First-principles data

InAl4PAs4 (Imm2) by MS-B86bl => V/N 23.9 Å3/atom
Co4Ni4AsP3 (I4mm), at 5 GPa by GGA-PBEsol => V/N 10.9 Å3/atom
FrRbAg2Te2 (P-3m1) by rev-vdW-DF2 => V/N 36.0 Å3/atom
orthorhombic Sr₂TaNO₃ (Cmcm), biaxially strained by -3.6% in the (010) plane by GGA-PBEsol => V/N 13.9 Å3/atom
monoclinic Cs₄BiSb₃N₄ (Cm) by PET-OMAD-S (machine-learned potential) => V/N 37.7 Å3/atom
brookite titanium(IV) oxide (Pbca), uniaxial [001] strain of -1.6% by PET-OMat-S+D3(BJ) (machine-learned potential) => V/N 10.8 Å3/atom; vs lab value: unstrained TiO2 (Pbca): volume 10.72 Å³/atom (diffraction)
trigonal ordered Cs₁.₅Li₀.₅Mo₀.₅W₀.₅O₄ (P3m1) by r²SCAN => V/N 20.6 Å3/atom
tetragonal AuLi₄ (I4/mmm) by GGA-PBEsol => V/N 16.8 Å3/atom